Compound & Space group & Case & Functional & Volume [Å³/atom] & experimental value \\
\hline
monoclinic In2AlBP4 & Cm, no. 8 & - & PET-OMAD-S (machine-learned potential) & 20.2 & - \\
rhombohedral lithium manganese oxide LiMn4O8 & R-3m, no. 166 & +2% [0001] uniaxial strain & PET-OMat-S (machine-learned potential) & 11.7 & unstrained LiMn4O8 (P213): volume = 10.42 Å³/atom (293 K, diffraction) \\
orthorhombic intermetallic Ru2RhCo & Pmm2, no. 25 & +3% (001) biaxial strain & PET-OMat-S (machine-learned potential) & 13.7 & - \\
gamma′-trinickel aluminide & Pm-3m, no. 221 & +0.8% [001] uniaxial strain & DFT-PBEsol & 10.9 & - \\
tetragonal intermetallic ZrZn3 & I4/mmm, no. 139 & - & DFT-PBEsol & 15.9 & - \\
cubic Mg2Pb (magnesium plumbide) & Fm-3m, no. 225 & - & revPBE+D3(BJ) & 25.6 & volume = 26.38 Å³/atom (293 K, diffraction) \\
Fe7Ni & C2/m & -2% biaxial strain in the (001) plane & PET-OMat-S (machine-learned potential) & 11.2 & - \\
tetragonal tin tungsten oxide SnWO5 & I4mm, no. 107 & under 2 GPa & MACE-MPA-0 (machine-learned potential) & 19.0 & - \\
monoclinic hafnium molybdenum oxide HfMoO5 & C2/m, no. 12 & - & DFT-PBEsol & 14.1 & - \\
orthorhombic Cu3CSe & Pmmm, no. 47 & +1.5% [100] uniaxial strain & SevenNet-l3i5 (machine-learned potential) & 14.1 & - \\
cubic gallium aluminum nitride GaAl3N4 & P-43m, no. 215 & - & PET-OMAD-S (machine-learned potential) & 10.7 & - \\
orthorhombic rhodium iridium oxide RhIrO4 & Cmmm, no. 65 & +1.6% [001] uniaxial strain & MACE-MPA-0 (machine-learned potential) & 11.1 & - \\